a Pourbaix diagram (r2SCAN, with tabulated energies of ions and oxides) gives B19 MgCd (pH: 7) a Pourbaix decomposition energy at pH 7 and −0.8 V of 1.21 eV/atom, a fraction of non-O, non-H atoms dissolved or released as gas at pH 7 and −0.8 V of 50 % and a Pilling–Bedworth ratio for the O-containing solids formed at pH 7 and −0.8 V of 0.00.